DFT results

PET-OMAD-S (machine-learned potential) predicts that NaLiNb2O6 (R3) has a bulk modulus of 80 GPa. Experimentally, unstrained PbS (Fm-3m) has a volume of 25.98 Å³/atom (200 K, diffraction). LAK gives galena (PbS) (Fm-3m) (-1.5% biaxial strain in the (001) plane) a volume of 27.7 Å³/atom. GGA-PBEsol gives Mo2Ti (I4/mmm) a phonon-limited resistivity at 300 K of 8.4 μΩ cm. Experiment gives TlCuSe2 (I-42d) a volume of 24.81 Å³/atom (diffraction). PET-OMAD-S (machine-learned potential) predicts that chalcopyrite TlCuSe2 has a volume of 25.1 Å³/atom.